## rock salt Al0.83Sc0.17N with Gd on 2.08% of the cation sites, stress-free, one quasi-random Al39Sc8GdN48 cell
r2SCAN+rVV10 results
remark: not checked against measurements
unit-cell parameter a: 4.156 Å

## half-Heusler MgCuBi
r²SCAN results
a-axis lattice constant: 6.360 Å
experiment: a = 6.26 Å

## wurtzite Al0.75Sc0.25N with Be on 4.17% of the cation sites and O on 4.17% of the anion sites, stress-free, one quasi-random Al34Sc12Be2N46O2 cell
GGA-PBEsol results
remark: not checked against measurements
unit-cell parameter a: 3.227 Å
lattice constant c: 4.958 Å

## polar orthorhombic HfO₂ (space group 29) with cation-site Gd at 12.5% and compensating O vacancies on 3.12% of the O sublattice, (111) film at -2% biaxial strain, one quasi-random Hf28Gd4O62 cell
LDA results
remark: not checked against measurements
unit-cell parameter a: 5.154 Å
b lattice parameter: 4.997 Å
lattice constant c: 5.057 Å

## Ti-substituted Pca2₁ Hf₀.₅Zr₀.₅O₂, 12.5% of cation sites, (001) film at 0% biaxial strain, one quasi-random Hf14Zr14Ti4O64 cell
GGA-PBEsol results
remark: not checked against measurements
unit-cell parameter a: 5.225 Å
b lattice parameter: 4.992 Å
lattice constant c: 5.029 Å

## layered hexagonal polymorph of AlN (kept unbuckled) containing 8.33% zinc in its cation sublattice and 8.33% oxygen in its anion sublattice, stress-free, one quasi-random Al44Zn4N44O4 cell
GGA-PBEsol results
remark: not checked against measurements
unit-cell parameter a: 3.308 Å
lattice constant c: 4.183 Å

## polar orthorhombic ZrO₂ (space group 29) with cation-site Sr at 6.25% and compensating O vacancies on 3.12% of the O sublattice, (111) film at -2% biaxial strain, one quasi-random Zr30Sr2O62 cell
LDA results
remark: not checked against measurements; the polar phase is strongly distorted
unit-cell parameter a: 5.160 Å
b lattice parameter: 5.027 Å
lattice constant c: 5.075 Å

## rock salt GaN with Sc on 25% of the cation sites, stress-free, one quasi-random Ga36Sc12N48 cell
GGA-PBEsol results
unit-cell parameter a: 4.292 Å

## Sc3SnC (space group Pm-3m)
r²SCAN results
a-axis lattice constant: 4.523 Å
experiment: a = 4.516 Å (cubic antiperovskite)

## FeB-type titanium monoboride, axes b < c < a
r²SCAN results
a-axis lattice constant: 6.102 Å
b lattice parameter: 3.047 Å
lattice parameter c: 4.557 Å
experiment: a = 6.12, b = 3.06, c = 4.56 Å (diffraction, on the paper's own axes)

## lanthanum-doped wurtzite AlN (8.33% of cation sites), (0001) film at +3% biaxial strain, one quasi-random Al44La4N48 cell
GGA-PBEsol results
remark: not checked against measurements
unit-cell parameter a: 3.282 Å
lattice constant c: 4.964 Å

## LaPd (space group Cmcm), axes a < c < b
r²SCAN results
a-axis lattice constant: 3.972 Å
b lattice parameter: 11.115 Å
lattice parameter c: 4.643 Å
experiment: a = 3.947, b = 11.036, c = 4.663 Å (Guinier powder diffraction, on the paper's own axes)

## TaMoN (space group P4/nmm)
RPBE results
remark: the lattice has imaginary phonons at 295 K in one or more functionals
a-axis lattice constant: 3.1065 Å
lattice parameter c: 7.8757 Å
experiment: a = 3.081, c = 7.8 Å (diffraction)

## rock salt-type ZnO:Li,In (8.33% Li, 8.33% In, relative to all cations), stress-free, one quasi-random Zn40Li4In4O48 cell
r²SCAN results
remark: not checked against measurements
unit-cell parameter a: 4.293 Å

## polar orthorhombic (Pca21) ZrO2 with Ce on 12.5% of the cation sites, (111) film at -2% biaxial strain, one quasi-random Zr28Ce4O64 cell
r2SCAN+rVV10 results
remark: not checked against measurements
unit-cell parameter a: 5.255 Å
b lattice parameter: 5.083 Å
lattice constant c: 5.122 Å

## Pca2₁ ZrO₂ with Gd on 6.25% and Nb on 6.25% of the cation sites, stress-free, one quasi-random Zr28Gd2Nb2O64 cell
HSE results
remark: not checked against measurements
unit-cell parameter a: 5.282 Å
b lattice parameter: 5.073 Å
lattice constant c: 5.099 Å